Calculated properties

pyrite-type RuSe$_2$ by optB88-vdW → V/N 18.5 Å³/atom [experiment: volume = 17.41 Å³/atom (diffraction)]
WCo$_4$Pt [F$\bar{4}$3m] by TM (remark: doubtful) → V/N 11.9 Å³/atom
Ti$_7$Mn$_2$ [C2/m], +0.8% isotropic strain within the (001) plane by SevenNet-l3i5 (machine-learned potential) → V/N 15.3 Å³/atom
IrCuAl$_2$ [Cmme], -1.6% uniaxial deformation along [010] by HSEsol → V/N 12.9 Å³/atom
RuAl2 [Fddd] by AM05 → V/N 13.7 Å³/atom
SrCd$_3$Al$_2$ [P6/mmm] by DFT-HSE06 → V/N 23.9 Å³/atom
Ti$_4$NbW$_3$Cu$_4$ [P$\bar{1}$], 5 GPa by PET-OMat-S (machine-learned potential) → V/N 14.6 Å³/atom
cubic SrSnO$_3$ [Pm$\bar{3}$m] by CHGNet 0.3.0 (machine-learned potential) → V/N 13.9 Å³/atom [experiment: SrSnO3 (Pnma): volume = 13.07 Å³/atom (diffraction)]